[GGA-PBE] K2PtH6 (Fm-3m): density = 3.344 g/cm³, mean distance to the nearest neighbour = 1.936 Å, lattice constant a = 8.218 Å, mean distance from the H site to its first shell of neighbours = 1.651 Å
[PBE+U] FeBaKO3 (Cmce, No. 64): volume = 18.5 Å³ per atom [measured: volume = 17.81 Å³/atom (diffraction)]